Task: estimate the r²SCAN result for Ca3ScPd12Ge2 (space group P21/m).
Answer: V/N 17.5 Å³ per atom

Task: estimate the r2SCAN+D4 result for C2H4O3Se (space group P-1).
Answer: V/N 10.7 Å³ per atom

Q: What does PBE give for CsPrCdTe3 (space group Cmcm)?
A: The V/N is 41.2 Å³ per atom.
Experimentally, it has a volume of 38.59 Å³/atom (293 K, diffraction).

Task: estimate the PBE result for Na2Cr2SiO6 (space group C2).
Answer: V/N 10.8 Å³ per atom